DFT results

formula & space group & case & functional & cell volume per atom [Å³ per atom] & lab value \\
\hline
MgCd$_{2}$InPd$_{6}$Si$_{2}$ & R3m & - & optB88-vdW & 16.8 & - \\
CsNaCdO2 & C2/m & - & PBEsol & 18.6 & - \\
InGa$_{4}$PAs$_{4}$ & R3m & at 2 GPa & HSE06 & 22.9 & - \\
YBr$_{2}$Cl & P1 & - & LDA & 30.3 & - \\
GeSn$_{9}$ & R3m & - & SevenNet-l3i5 (machine-learned potential) & 35.0 & - \\
AcGaF$_{6}$ & R$\bar{3}$m & at 4 GPa & r²SCAN & 12.4 & - \\
HfHgSe$_{2}$ & R$\bar{3}$m & - & PBE0 & 33.2 & - \\
L12 CrPt3 & Pm-3m & - & r²SCAN & 14.8 & volume 14.52 Å³/atom (diffraction) \\
NaInBr$_{4}$ & I$\bar{4}$ & - & r²SCAN & 39.4 & NaInBr4 (P212121): volume 32.80 Å³/atom (diffraction) \\
HgCd$_{4}$SeTe$_{4}$ & R3m & -0.75% biaxial strain in the (0001) plane & PBEsol & 32.7 & - \\
In$_{4}$Se$_{5}$S & Cm & -2.4% uniaxial strain along [010] & HSE06+D3(BJ) & 23.9 & - \\
Pd$_{2}$PtTeS$_{5}$ & Cm & - & SCAN+rVV10 & 19.0 & - \\
B2Al5As4Sb3 & R3m & - & PBEsol & 22.5 & - \\
In3NAs2 & P3m1 & - & PET-OMat-S (machine-learned potential) & 24.8 & - \\
WRhPt & Imm2 & - & r²SCAN & 14.7 & - \\
Sc$_{3}$InO & Pm$\bar{3}$m & - & LDA & 16.3 & - \\
Ba3SrAu2O4Cl2 & Cm & - & r²SCAN & 25.0 & - \\
Ta$_{3}$IrNi$_{2}$ & P4/mmm & - & HISS & 14.6 & - \\
Y2AgC & R-3m & - & HISS & 21.3 & - \\
SrNiSiGe$_{2}$ & Fmm2 & - & r²SCAN & 18.3 & - \\
Ta5Nb & P4/mmm & - & HSE06 & 18.1 & - \\
Pt$_{5}$GaP & P4/mmm & -4.5% uniaxial strain along [110] & rMS-RPBEl & 14.6 & - \\
Ba2ScZrO6 & Fm-3m & - & PBEsol & 14.5 & - \\
Ir$_{4}$In$_{4}$AlB & C2/m & - & PBEsol & 16.6 & - \\
Ca$_{2}$RhPdZn & Cm & - & HSEsol & 20.2 & - \\
ScTaP$_{2}$ & R$\bar{3}$m & - & TM & 16.8 & - \\
Sr$_{4}$MgCdP$_{2}$As$_{2}$ & Pm & - & r2SCANh & 28.2 & - \\
Ti$_{5}$Mo$_{3}$ & P4/mmm & - & PBEsol & 15.8 & - \\
RhNiCuSn & F$\bar{4}$3m & - & PBEsol & 13.7 & - \\
CsK$_{2}$RbAu$_{2}$P$_{2}$ & Pm & -2% biaxial strain in the (001) plane & HSE06 & 31.0 & - \\
SrMg2CuGa & I4mm & - & PET-OMAD-S (machine-learned potential) & 22.6 & - \\
NbAl & P2$_{1}$3 & - & optPBE-vdW & 17.6 & - \\